Simulation summary

According to DFT-PBE, CdZnS2 (I-42d) has a shear modulus (Hill average) of 24.04 GPa, a Young's modulus (Hill average) of 63.77 GPa, an elastic constant C11 of 81.70 GPa, an elastic constant C12 of 51.99 GPa and an elastic constant C13 of 51.41 GPa.
According to DFT-PBEsol, carbon dioxide (Fddd) has a mean electron mass of 0.60 m_e.
According to DFT-PBE, Mg3ZnS4 (Pm-3m) (remark: without LO-TO splitting) has a top optical phonon of 299 cm-1.
At the DFT-PBE level, Zr8CN7 (C2/m) (+3.6% uniaxial strain along [100], other dimensions held) shows a density of states within about 0.4 eV of the Fermi level of 0.321 states/eV per atom, an energy relative to the unstrained cell of 19.96 meV/atom and a uniaxial stress, positive in tension of 14.17 GPa.
As measured, Al2O3 (R-3c) has a volume of 8.49 Å³/atom (diffraction). At the rigid-ion Morse (force field) level, aluminium oxide (R3m) shows a volume of 8.8 Å³/atom.
At the AM05 level, Bi2FeAlO6 (C2/m) (at 8 GPa) (remark: doubtful) shows a largest spin moment on one atom of 2.159 μB.
As measured, unstrained ScN (Fm-3m) has a volume of 10.94 Å³/atom (diffraction). At the optB88-vdW level, rock-salt scandium mononitride (+1.5% uniaxial strain along [001]) shows a volume of 11.5 Å³/atom.
At the DFT-PBEsol level, Co5Pt2Cu (P3m1) shows a net moment of 1.11 μB/atom.
In experiments on Sb2S3 (Pnma), the volume is 24.38 Å³/atom (293 K, diffraction). According to r2SCAN+D3(BJ), antimony(III) sulfide (R-3m) has a volume of 24.2 Å³/atom.
According to r2SCAN+rVV10, NbMoS2Se2 (P3m1) (on the lattice of TiMoS2Se2) has a density of states within about 0.2 eV of the Fermi level of 0.447 states/eV per atom.
According to DFT-r2SCAN, AlBC (P-6m2) has an energy of formation of 0.18 eV/atom.
At the PET-OMAD-S+D3(BJ) (machine-learned potential) level, MoW3S6Se2 (Cm) (+1.6% uniaxial strain along [001], other dimensions held) shows an energy relative to the unstrained cell of 3.192 meV/atom and a uniaxial stress, positive in tension of 3.725 GPa.
At the LAK level, an isolated sheet of In5GaTe2Se4 (remark: doubtful) shows an electron affinity of 4.01 eV.
According to DFT-PBEsol, Hf2Nb2VC5 (R3m) (at 4.5 GPa) has a change in volume of -1.487 %.
According to DFT-PBE, SnSi5 (I-4m2) has an elastic constant C13 of 49.37 GPa, an elastic constant C33 of 128.6 GPa and an elastic constant C44 of 60.41 GPa.
According to PET-OMat-S (machine-learned potential), HfGeTi2O8 (P422) (at 20 GPa) has a volume of 9.3 Å³/atom.
According to DFT (LDA), Cr3TlB4 (Pmmm) has a volume of 9.4 Å³/atom.
Experiment gives CdTe (F-43m) a highest zone-centre phonon of 141 cm⁻¹ (Raman scattering). According to DFT-PBE, rock-salt cadmium(II) telluride (remark: without LO-TO splitting) has a top optical phonon of 67 cm-1.
According to DFT-PBEsol, HfZr3O8 (P-4m2) (-0.8% biaxial strain in the (110) plane) has a strain normal to the (110) plane of 0.324 %.
At the DFT-PBE level, Pr2Ni12As7 (P-6) shows a lattice constant a of 9.400 Å and a lattice constant c of 3.909 Å.
According to MS2, RhPtTi2 (P4/mmm) (remark: doubtful: it includes the strain energy of another functional's geometry) has an energy of formation of -0.80 eV/atom.
At the PBE+D3 level, InSn2 (P2) shows an energy of formation of 0.05 eV/atom.
According to DFT-r2SCAN, GaAl2Sb3 (Cc) has a theoretical band gap of 1.30 eV.
According to DFT-PBE, NbVMn (Imma) has a volume of 14.3 Å³/atom.
According to DFT-PBE, TaNbS5 (I4mm) has a lattice constant a of 6.498 Å, a lattice constant c of 11.43 Å, a density of 2.988 g/cm³ and a mean distance to the nearest neighbour of 2.331 Å.
Experimentally, KCl (Fm-3m) has a band gap of 8.7 eV (single crystal, direct). At the DFT-PBE level, rock-salt muriate of potash (Fm-3m) shows a theoretical band gap of 5.05 eV.
According to SevenNet-l3i5 (machine-learned potential), VNbO4 (P-4m2) has a volume of 10.4 Å³/atom.
According to DFT-PBEsol, InGa3Sb4 (Amm2) (at 4 GPa) has a volume of 28.1 Å³/atom.
According to DFT-PBE, Au9Ag2CuIn3 (P3m1) has a density of states within about 0.4 eV of the Fermi level of 0.326 states/eV per atom.
At the DFT-PBE level, CoCu2Ni (Cm) (on the lattice of CoPt2Ni) shows a density of states within about 0.2 eV of the Fermi level of 1.085 states/eV per atom, a mean Fermi velocity of 2.357 10⁵ m/s, a spin polarisation near the Fermi level of -64.10 % and a largest spin moment on one atom of 1.777 μB.
Measurements on unstrained GdRh3B (cubic perovskite, Pm-3m) find a saturation moment per atom of 1.384 μB (powder, in a saturating field, SQUID magnetometry). According to DFT (LDA), perovskite-type GdRh3B (+4.5% shear strain between [110] and [001]) has a net moment of 1.38 μB/atom.
According to DFT-PBE, V5Hg3B (P63/mcm) has a lattice constant a of 8.169 Å and a lattice constant c of 4.841 Å.